DFT results

[r²SCAN] TiAl in P-6m2, -0.8% biaxial strain in the (11-20) plane: lowest optical phonon at the zone centre (negative if imaginary) = 182.8 cm⁻¹
[GGA-PBEsol] In3AsSb2 in Imm2, +0.75% axial strain in the [100] direction: lowest optical phonon at the zone centre (negative if imaginary) = 33.67 cm⁻¹
[EAM (force field)] B2 NiAl in Pm-3m, +1.6% biaxial strain in the (110) plane, other dimensions held: lowest optical phonon at the zone centre (negative if imaginary) = 298.0 cm⁻¹
[GGA-PBEsol] FeSeS in Pmn21, (100) biaxial strain, ε = +2.4%: lowest optical phonon at the zone centre (negative if imaginary) = 158.3 cm⁻¹
[GGA-PBE] ordered Ge0.25Si0.75 in R3m, at 1 GPa: lowest optical phonon at the zone centre (negative if imaginary) = 92.47 cm⁻¹
[GGA-PBEsol] ordered Hf0.5Ti0.5O2 in I41/amd, same cell size and shape as HfSiO4: lowest optical phonon at the zone centre (negative if imaginary) = -135.1 cm⁻¹, mean electronic relative permittivity = 5.005, long-wavelength refractive index (mean over directions) = 2.237, birefringence (extraordinary less ordinary index) = 0.179 [experiment: Hf0.5Ti0.5O2 (orthorhombic, Pbcn): refractive index 2.08 (film, at 550 nm, as deposited, XPS Hf:Ti 0.48:0.52)]
[r²SCAN] ordered Si0.25Ge0.75 in P-4m2, (001) biaxial strain, ε = +3.6%: lowest optical phonon at the zone centre (negative if imaginary) = 97.70 cm⁻¹
[MACE-MPA-0 (machine-learned potential)] NiPd in P63/mmc: lowest optical phonon at the zone centre (negative if imaginary) = 71.34 cm⁻¹
[r²SCAN] hexagonal close-packed palladium: lowest optical phonon at the zone centre (negative if imaginary) = 63.29 cm⁻¹
[GGA-PBE] ordered Ga0.5Al0.5N in P3m1: lowest optical phonon at the zone centre (negative if imaginary) = 182.7 cm⁻¹, mean electronic relative permittivity = 5.160, long-wavelength refractive index (mean over directions) = 2.272, birefringence (extraordinary less ordinary index) = 0.040 [experiment: Ga0.5Al0.5N (alloy, P63mc): electronic permittivity 4.4 (film, in the basal plane, infrared ellipsometry)]
[GGA-PBEsol] TiSiC2 in P63mc: lowest optical phonon at the zone centre (negative if imaginary) = 103.1 cm⁻¹
[rigid-ion Morse (force field)] Li2O in Fm-3m, -1% biaxial strain in the (111) plane: lowest optical phonon at the zone centre (negative if imaginary) = 495.3 cm⁻¹
[GGA-PBE] RbYS2 in R-3m, (11-20) biaxial strain, ε = -1%: lowest optical phonon at the zone centre (negative if imaginary) = 75.22 cm⁻¹
[SevenNet-0+D3(BJ) (machine-learned potential)] ordered In0.5Ga0.5Se in P-6m2: lowest optical phonon at the zone centre (negative if imaginary) = 18.15 cm⁻¹
[GGA-PBE] NiAs-type MnSe in P63/mmc, +3% biaxial strain in the (0001) plane: lowest optical phonon at the zone centre (negative if imaginary) = 64.82 cm⁻¹
[GGA-PBE] Sc2LuAlO6 in R3: lowest optical phonon at the zone centre (negative if imaginary) = 151.2 cm⁻¹